Calculated properties

sphalerite (SZn), Co(Zn), 1/27 substitution / DFT-HSE06 / net spin moment of the cell 3 μB / largest spin moment on one atom 2.520 μB
scheelite-type O4VY, Au(V), 1/4 substitution / DFT-HSE06 (remark: doubtful) / computed widest gap near the Fermi level 1.291 eV; vs measured: undoped O4VY (I41/amd): band gap = 3.78 eV (optical absorption)
N2W (space group #227), Mo(W), 1/8 substitution / TASK / computed widest gap near the Fermi level 1.118 eV / computed gap between filled and empty levels 1.118 eV
ordered In0.25Ga0.75S (space group #8) / HSE06+D3(BJ) / computed band gap 2.1 eV
half-Heusler AsIrZr (space group #216) / DFT-HSE06 / computed smallest direct gap 1.084 eV
Al5NP4 (space group #44) / GFN1-xTB (tight binding) / transverse speed of sound in a polycrystal 4.026 km/s / elastic Debye temperature 495.7 K
RhScSi3(100) (space group #65), film thickness 3.9 Å / DFT-r2SCAN / work function 4.6 eV
BaRhB (space group P4/nmm) / r²SCAN+SOC (remark: doubtful: it includes the strain energy of another functional's geometry) / formation energy -0.5 eV/atom
La3Ir2 (space group R-3), Hf substituting for La (14-fold site), 1 in 18 / r²SCAN+SOC / density of states within about 0.4 eV of the Fermi level 0.771 states/eV per atom
Co3Sc2Si(10-10) (space group #194), film thickness 12.9 Å / DFT (LDA) / work function 3.7 eV
Bi2O4Zn (space group #12) / DFT-PBEsol / bulk modulus 63 GPa
S8TaW3 (space group #44), V(W)^× (site 2 of 2), calculated in a cell of 24 atoms / rVV10 / density of states within about 0.4 eV of the Fermi level 0.251 states/eV per atom
Ta3C2 (space group R-3m), (11-20) surface, 10.9 Å film / DFT-HSE06 / density of states within about 0.2 eV of the Fermi level 0.403 states/eV per atom
ordered In0.6Ga0.4N (space group #44), V(In)^× (site 2 of 2), 30-atom supercell, elemental reference states / DFT-r2SCAN / formation energy 5.9 eV
Bi2O7Te2 (space group #12) / MACE-MPA-0+D3(BJ) (machine-learned potential) / formation energy -1.4 eV/atom
YbNi2Ge2 (space group I4/mmm), (100) surface, 8.0 Å film / PET-OMat-S (machine-learned potential) / surface energy 1.3 J/m2
Al4C6HfZr2(0001) (space group #166), film thickness 16.3 Å / HSEsol / density of states within about 0.2 eV of the Fermi level 0.128 states/eV per atom
Cr6Ge6Sc(10-11) (space group #191), film thickness 3.8 Å / DFT-PBEsol (remark: doubtful: the cells may be in different spin or electronic states, so their differences needn't come from the stated change) / work function 4.6 eV
Fe3Co3PdNi9 (space group Pm), neutral Co vacancy (next to 1 Co, 2 Fe, 7 Ni and 2 Pd), 32-atom cell / DFT-r2SCAN / density of states within about 0.4 eV of the Fermi level 0.785 states/eV per atom / spin polarisation near the Fermi level -65.54 % / net spin moment of the cell 40.66 μB / largest spin moment on one atom 3.152 μB
BW2 (space group #140) / MVS / density of states within about 0.4 eV of the Fermi level 0.468 states/eV per atom
Pd8SbSe2(100) (space group #12), film thickness 20.9 Å / DFT-HSE06 / computed band gap 0.0 eV
Ba2OS (space group #58) / SevenNet-l3i5 (machine-learned potential) / volume 28 Å³/atom
Ca2LaIr (space group Pnma), (100) surface, 3.8 Å film / DFT-r2SCAN / density of states within about 0.2 eV of the Fermi level 0.621 states/eV per atom
Fe2Al (space group I41/amd), (110) surface, 3.8 Å film / DFT-PBEsol / net magnetic moment 1.5 μB/atom
ordered W0.75Mo0.25Se1.5Te0.5 (space group #8) / r²SCAN+rVV10 / lattice constant a 6.706 Å / lattice constant b 27.11 Å / lattice constant c 3.358 Å
Al12Si(001) (space group #204), film thickness 3.8 Å / DFT-PBEsol (remark: doubtful) / density of states within about 0.2 eV of the Fermi level 0.743 states/eV per atom
ordered Zr0.25Ti0.75SSe (space group #8) / vdW-DF-C09 / density of states within about 0.4 eV of the Fermi level 0.308 states/eV per atom
Au2Nb (space group #191), Mn(Nb), 1/9 substitution / OFR2 / density of states within about 0.4 eV of the Fermi level 0.394 states/eV per atom / spin polarisation near the Fermi level 7.14 % / largest spin moment on one atom 4.049 μB
BaCuPS4 (space group #82) / DFT-r2SCAN / computed band gap 2.4 eV
CuAlSe2 (space group P42/m), neutral Al-on-Se antisite, 32-atom cell / MS1 / net spin moment of the cell 1 μB / largest spin moment on one atom 0.094 μB
Ti2TaW2N5 (space group P3m1), neutral W vacancy (site 2 of 2), 40-atom cell / DFT-r2SCAN / density of states within about 0.4 eV of the Fermi level 0.417 states/eV per atom
AgCuAl (space group I4mm), (100) surface, 6.3 Å film / DFT (LDA) / density of states within about 0.2 eV of the Fermi level 0.411 states/eV per atom